Simulation summary

* In3P2Sb [Cmc21]: HISS+SOC calculated Eg^dir 0.841 eV, mh* (harmonic average over directions) 0.157 m_e
* Rb2ZrCl4Br2 [C2/m], (010) surface, 10.9 Å film: HSEsol calculated Eg^dir 4.486 eV [measured: bulk Rb2ZrCl4Br2 (alloy, Fm-3m): optical gap 3.78 eV (optical band gap)]
* Mg5CdS6, (010) film, about 11 Å thick ({110} on the underlying cubic axes): HSE12s calculated Eg^dir 2.419 eV
* MgB2C2 [Pnnm, #58]: PBEsol+D3(BJ) calculated Eg^dir 1.744 eV
* Sc2S3 [Fddd], (001) surface, 16.4 Å film: DFT-LDA calculated Eg^dir 1.174 eV [measured: bulk Sc2S3 (Fddd): band gap 2.8 eV]
* In2GaN3 (indium gallium nitride) [P-3m1, #164]: HSE06 hybrid DFT calculated Eg^dir 1.679 eV
* SnSSe [P2/m, #10], two-dimensional (2D) nanosheet, 1-layer slab: r²SCAN+D3(BJ) calculated Eg^dir 1.329 eV
* ordered Cd0.8Zn0.2S0.8Se0.2 [R3m, #160], (11-20) face, thickness t = 8.2 Å: sX-LDA calculated Eg^dir 2.345 eV
* Sn3ZnO4 (tin zinc oxide) [Amm2, #38], two-dimensional (2D) nanosheet, 2 ML: rVV10 calculated Eg^dir 1.714 eV
* Ag2ZnSiS4 [Pmn21], (010) surface, 13.8 Å film: r²SCAN+SOC calculated Eg^dir 2.007 eV [measured: bulk Ag2ZnSiS4 (Pc): optical gap 3.28 eV (at an unstated temperature, by diffuse reflectance spectroscopy)]
* TiRhAs (titanium rhodium arsenide) [F-43m, #216], (110) face, thickness t = 8.2 Å: HSE06 hybrid DFT calculated Eg^dir 0.634 eV
* LiO [P-6m2], (11-20) surface, 7.8 Å film: HSE06 hybrid DFT calculated Eg^dir 3.832 eV [measured: bulk LiO (P63/mmc): optical gap 3.0 eV (powder, 295 K, UV/Vis diffuse reflectance)]
* MgPbSnS3 [P3m1], (11-20) surface, 9.9 Å film: HISS calculated Eg^dir 1.297 eV
* YFBr2 [P63/mmc]: rSCAN calculated Eg^dir 4.353 eV
* HfS2 (hafnium disulphide) [Fd-3m, #227], (001) face, thickness t = 7.7 Å: DFT-LDA calculated Eg^dir 0.664 eV
* Pb5CdS6 (lead cadmium sulfide) [C2/m, #12], (010) face, thickness t = 12.3 Å: HISS+SOC calculated Eg^dir 1.726 eV
* Na3H2I [Immm, #71], (010) face, thickness t = 9.4 Å: TASK (remark: doubtful: the result may have an error that comes from the set-up or the analysis) calculated Eg^dir 5.128 eV
* CdAlSbS [R3m, #160], (11-20) face, thickness t = 10.6 Å: HSE06 hybrid DFT calculated Eg^dir 1.840 eV
* ordered Cd0.5Zn0.5O [Pna21, #33], (100) face, thickness t = 11.8 Å: HISS calculated Eg^dir 2.503 eV
* PtTeCl2 [P-1, #2], two-dimensional (2D) nanosheet, 2 ML: rev-vdW-DF2 calculated Eg^dir 1.318 eV
* half-Heusler lithium magnesium nitride: evGW0@r²SCAN calculated Eg^dir 4.166 eV [measured: LiMgN (alloy, Fm-3m): band gap 3.3 eV]
* LaScNiP2 [P63mc]: HSE06 hybrid DFT (remark: doubtful: the gap is so narrow that the bands may be crossed or inverted) calculated Eg^dir 0.501 eV
* HCdOF [Pmn21, #31], (100) face, thickness t = 12.1 Å: HSE12s calculated Eg^dir 4.214 eV
* ordered PbS0.5Se0.5 [Fmmm, #69], (010) face, thickness t = 15.0 Å: BEEF-vdW calculated Eg^dir 0.901 eV [measured: bulk PbS0.5Se0.5 (alloy, Fm-3m): band gap 0.33 eV (300 K)]